Simulation summary

ordered W0.5Mo0.5Se2 (Cm), sheet, 1 layer by PBE0@PBE => calculated smallest direct gap 2.779 eV [experimental value: bulk W0.5Mo0.5Se2 (alloy, P63/mmc): smallest direct gap 1.56 eV (optical absorption at room temperature)]
NaAgO (F-43m), (1 1 0)-oriented surface, 4.0 Å film by HSEsol => calculated band gap 2.0 eV
RuCoNiAl (F-43m), neutral aluminum vacancy, 32-atom cell by MS2 => density of states within about 0.4 eV of the Fermi level 0.799 states/eV per atom, spin polarisation near the Fermi level -10.56 %, net spin moment of the cell 21.97 μB, largest spin moment on one atom 1.587 μB
NbSSe (P6_3mc), sheet, 4 layers by DFT-LDA => density of states within about 0.2 eV of the Fermi level 0.906 states/eV per atom